Computed values

Formula, Space group, System, Theory, Remark, Result, observed
SbBN₂, C2/m, (100) in-plane biaxial strain of +2.4%, B3LYP, -, theoretical Eg (direct) 1.906 eV, -
BaNiGaF₇, C2/c, -, PBE+U, -, lattice parameter along the a axis 9.413 angstrom; unit cell dimension b 9.422 angstrom; c-axis length 7.614 angstrom; lattice parameter β (conventional cell) 124.6 °, -
tetragonal SiS2, I-42d, -, GGA-PBE, -, ΔEf -0.65 eV per atom, SiS2 (Ibam): formation enthalpy -0.8658 eV/atom (298 K)
BiSbS3, -, sheet, GGA-PBEsol, doubtful, conduction band minimum below the vacuum level 5.33 eV, -
fcc copper, -, at 3 GPa, BLYP, -, volume 12.1 Å³ per atom, Cu (Fm-3m) at ambient pressure: volume 11.83 Å³/atom (diffraction)
PtNiCu₂Al₄, Pmm2, -, PET-OMat-S (machine-learned potential), -, ΔEf -0.50 eV per atom, -
rock-salt titanium(IV) carbide, Fm3̄m, -, GGA-PBEsol, -, lattice parameter along the a axis 4.293 angstrom; density 5.028 g/cm3; mean distance to the closest neighbouring atom 2.146 angstrom, "a = 4.32 Å, density 4.92 g/cm³ (face centered cubic)"
chromium disulfide, Fd3̄m, (001) in-plane biaxial strain of -3%, GGA-PBEsol, -, volume 16.2 Å³ per atom, -
Cr₂WHfN₄, P3m1, (0001) in-plane biaxial strain of -3%, GGA-PBE, doubtful, density of electronic states g(E) within roughly 0.4 eV on either side of the Fermi level 0.471 states/eV per atom, -
CuInGeS4, I-4, -1.2% biaxial strain in the (001) plane, LDA, -, volume 20.7 Å³ per atom, -
CdHgSSe, Pmm2, (001) in-plane biaxial strain of +2.4%, vdW-DF-cx, -, volume 26.9 Å³ per atom, -
Mg₄ReN₄, P4̄3m, -, PET-OMat-S (machine-learned potential), -, ΔEf -0.07 eV per atom, -
sodium monosulfide, P6₃/mmc, -, MACE-MPA-0+D3(BJ) (machine-learned potential), -, volume 19.4 Å³ per atom, Na2S (Fm-3m): volume 23.39 Å³/atom (diffraction)
D019 Mg₃Al, -, -, GGA-PBEsol, -, volume 20.6 Å³ per atom, -
Cd₂BiTaO₆, R3̄, -, revPBE, -, conduction-band effective mass 0.45 m0, -
Ti₂HgN₂, P4mm, at 5 GPa, GGA-PBEsol, -, lattice parameter along the a axis 3.847 angstrom; c-axis length 5.130 angstrom; density 7.092 g/cm3; mean distance to the closest neighbouring atom 2.024 angstrom; shortest bond length from Hg to its first coordination sphere 2.221 angstrom; longest center-to-vertex distance in the Hg coordination polyhedron 2.221 angstrom, -
SnSiO4, F-43m, -, MACE-MPA-0 (machine-learned potential), -, ΔEf -2.13 eV per atom, -
gallium antimonate, P3₁21, same cell size and shape as GaAsO₄, PBE0@PBE, -, theoretical band-gap energy 4.40 eV, -
NbMoS4, P-6m2, -, GFN1-xTB (tight binding), without LO-TO splitting, top zone-centre optical mode 397 cm-1, -
PbBi₂ZrO₆, R32, -, rSCAN, doubtful: it includes the strain energy of another functional's geometry, ΔEf -1.74 eV per atom, -
LaCo₅, P6/mmm, same cell size and shape as LaPt₅, AM05, doubtful, density of electronic states g(E) within roughly 0.2 eV on either side of the Fermi level 2.101 states/eV per atom, -
K2PbF4, I4/mmm, -, GGA-PBEsol, -, conduction-band effective mass 1.04 m0, -
In2Si2O7, C2/m, -, AM05, doubtful, harmonic mean of the directional hole effective masses 2.091 m0, -
WRe, Cmmm, -, GGA-PBEsol, -, lowest zone-centre optic mode frequency (negative when imaginary) 99.20 cm-1, -
CoRu3Si8, Pmmm, -, GGA-PBEsol, -, volume 14.0 Å³ per atom, -
AuVF4, Pmmn, -, r²SCAN, -, maximum atom-resolved spin moment 1.850 μB, -
alpha-quartz germanium(IV) oxide, P3₂21, -, r2SCAN0, -, theoretical band-gap energy 6.50 eV, "band gap 6.6 eV (hexagonal, quartz type)"
TaPt₃S₂Se₆, Pm, (010) in-plane biaxial strain of -1%, PBE+D3(BJ), -, lattice parameter along the a axis 8.147 angstrom; unit cell dimension b 3.630 angstrom; c-axis length 8.178 angstrom; density 9.040 g/cm3; mean distance to the closest neighbouring atom 2.457 angstrom; shortest bond length from Se to its first coordination sphere 2.474 angstrom, -
galena (lead monosulfide), -, +0.8% uniaxial deformation along [001], PET-MAD-S 1.6 (machine-learned potential), -, volume 26.9 Å³ per atom, "unstrained PbS (Fm-3m): volume 25.91 Å³/atom (150 K, diffraction)"
Zr₃Ta₃Al₂C₄, P3m1, -, r²SCAN, -, density of electronic states g(E) within roughly 0.4 eV on either side of the Fermi level 0.310 states/eV per atom, -
NaNbS2, P63/mmc, -1.5% biaxial strain in the (0001) plane, GGA-PBE, -, energy relative to the unstrained structure 5.381 meV per atom; average in-plane stress (tensile positive) -3.033 GPa, -
Ba₂LaTaO₆, C2/m, -, r2SCAN+rVV10, doubtful, conduction-band effective mass 0.78 m0, -